| Formula | Symmetry | Functional | K$_0$ [GPa] | expt. |
|---|---|---|---|---|
| rhombohedral In$_8$P$_3$NAs$_4$ | R3m | MACE-MPA-0 (machine-learned potential) | 60 | - |
| pyrite TiO$_2$ | - | vdW-DF-C09 | 269 | TiO2 (P42/mnm): bulk modulus = 213 GPa (Hill average of measured elastic constants) |
| tetragonal BiBa$_2$ScO$_6$ | P4/mmm | MACE-MPA-0 (machine-learned potential) | 107 | - |
| C15 Os$_2$Th | - | r2SCAN meta-GGA | 223 | - |
| trigonal NiCoRu | P3m1 | MACE-MPA-0 (machine-learned potential) | 228 | - |
| hexagonal AgMgP | P-62m | DFT-LDA | 97 | - |
| orthorhombic AgNi$_3$ | Cmmm | EAM (force field) | 123 | - |
| trigonal HgZn$_5$Te$_6$ | P3m1 | MACE-MPA-0 (machine-learned potential) | 45 | - |
| SnSi9 | I-4m2 | DFT (PBEsol) | 86 | - |
| simple cubic Sb | - | PET-OMAD-S (machine-learned potential) | 62 | Sb (trigonal, R-3m): bulk modulus = 42 GPa |
| anti-Ruddlesden-Popper Ba4Sb2O | I4/mmm | PET-OMat-S+D3(BJ) (machine-learned potential) | 37 | - |
| tetragonal Bi$_4$Ba$_8$OH$_2$ | I4/mmm | DFT (PBEsol) | 34 | - |